DFT results

Ca3Lu2Ge5 [Pbcm]; r²SCAN; volume 23 Å³/atom
GeSi8 [P2_1, #4]; r2SCAN+rVV10; density 2.67 g/cm³; energy above competing phases 46 meV/atom; cohesive energy 4.69 eV/atom
Mg2BaLi2SiTe2 [R-3m, #166]; r²SCAN; electronic permittivity by r2SCAN 7.94
NbCoGe [Pnma], no spin; r²SCAN; volume 14 Å³/atom
AsO2 [P21]; HSE06; calculated least direct gap 5.24 eV; calculated band gap with spin-orbit coupling 5.18 eV
Ru3Y2Si3 [P4/nmm, #129]; r²SCAN; elongation of the equilibrium shape 1; flatness of the equilibrium shape 2.47; share of the equilibrium shape on its main form of face 55 %; mean surface energy of the equilibrium shape 1.41 J/m²; formation energy of a 5 nm particle -0.704 eV per atom; sphericity of the equilibrium shape 0.79
Mn2Co3Ni [Cmmm]; r²SCAN; shear modulus 88 GPa; Young's modulus 225 GPa
Al2GaCuLi2Ge6N12 [Pc, #7]; the study of doping limits (r2SCAN, against HSE06's band edges); n-type doping limit below the conduction-band bottom 0.93 eV
Al2In2CuF15 [P-1, #2]; r2SCAN+rVV10; largest atomic moment 1.21 μB; lead of parallel spins over the best other order -57 meV per magnetic atom
OsNi3As4Se4 [P1, #1]; OFR2; density 8.16 g/cm³; states at Fermi level 0.53 per eV per atom
CsScZr3N5 [R3m]; r2SCAN+rVV10; density 6.23 g/cm³; energy above competing phases 18 meV/atom; cohesive energy 6.44 eV/atom; states at Fermi level 0.13 per eV per atom
NaWO3 [Cmcm]; r²SCAN; density 7.19 g/cm³; energy above competing phases 43 meV/atom; cohesive energy 5.76 eV/atom; states at Fermi level 0.18 per eV per atom
AlCuP4 [P4_1, #76]; r2SCAN+rVV10; energy of formation -0.3 eV/atom
Pt5Y4Ba [Pnma, #62]; r²SCAN; volume 23 Å³/atom
PaNaF6 [P4_2/m, #84]; r2SCAN+rVV10; bulk modulus 44 GPa
As2Te3 [P2_1/c, #14]; r2SCAN+D4; volume 31 Å³/atom; vs experimental value: As2Te3 (C2/m): volume = 28.47 Å³/atom (diffraction)
TiIn2O2 [C2/m, #12]; r²SCAN; density 5.70 g/cm³; energy above competing phases 124 meV/atom; cohesive energy 4.90 eV/atom; states at Fermi level 0.37 per eV per atom
ZrPd3 [P63/mmc], (10-10) surface; r²SCAN; work function 4.8 eV
CsPaO3 [Pm-3m], (100) surface; r2SCAN+rVV10; ionization energy 4.2 eV
K15O8 [F-43m, #216]; HSE06; calculated band gap 0.1 eV
Sr5GdYAlB6NO17 [P1, #1]; r²SCAN; energy of formation -3.0 eV/atom
RhCu9Al8 [P2/c]; r²SCAN; volume 13 Å³/atom
ordered ZnSnSb0.5P1.5 [C2, #5], Al at the Sn position (Al_{Sn}); a hydrogen-like model (on r2SCAN+rVV10's band mass) (remark: a hydrogen-like estimate); defect's deepest level, from the nearer band edge 0.02 eV; Al's acceptor level above the valence-band top 0.02 eV
Heusler AlTiPd2 [Fm-3m, #225]; r²SCAN; energy of formation -0.8 eV/atom